First-principles data

Cd2 Pb8 S5 Te5 in Cm, No. 8, uniaxial strain ε = +1% along [100]
functional: PBE
unit-cell parameter a: 32.14 Å
cell length b: 4.389 Å
lattice parameter c: 9.065 Å
mass density: 7.081 g/cm^3
⟨dNN⟩: 2.869 Å
distance from cadmium to the closest atom in its first coordination shell: 2.614 Å

Ca3 Mg1 in Fm-3m, No. 225
functional: PET-OMat-S (machine-learned potential)
volume per atom: 35.6 Å³/atom

C1 Pb3 in P-4m2, No. 115
functional: rSCAN
electronic density of states near the Fermi level (within about 0.2 eV): 0.484 states/eV per atom
mean carrier speed at the Fermi energy: 6.955 10⁵ m/s

vacancy-ordered double perovskite Cs2SnCl6, (001) in-plane biaxial strain of +2%
functional: PET-OMAD-S+D3(BJ) (machine-learned potential)
remark: without LO-TO splitting
ω_max(Γ): 304 cm⁻¹
measured: unstrained Cs2SnCl6 (vacancy-ordered double perovskite, Fm-3m): highest zone-centre phonon = 308 cm⁻¹ (powder, Raman spectroscopy)

Cd2 S2 Se1 Zn1 in Imm2, No. 44, (010) in-plane biaxial strain of -2.4%
functional: GLLB-SC
calculated E_gap: 1.84 eV

Ga1 In3 S2 Se2 in R3m, No. 160, (0001) in-plane biaxial strain of +3%
functional: MACE-MPA-0+D3(BJ) (machine-learned potential)
volume per atom: 28.3 Å³/atom

In3GaN3As in Amm2
functional: PBEsol
mass density: 6.468 g/cm^3
⟨dNN⟩: 2.122 Å
unit-cell parameter a: 3.647 Å
cell length b: 7.238 Å
lattice parameter c: 10.33 Å
mean bond length between the N site and its 4 nearest neighbours: 2.170 Å

TiAl in P-6m2, -0.8% biaxial strain in the (11-20) plane
functional: PET-OMat-S (machine-learned potential)
min. optical phonon freq. at Γ (imag. as negative): 147.3 cm⁻¹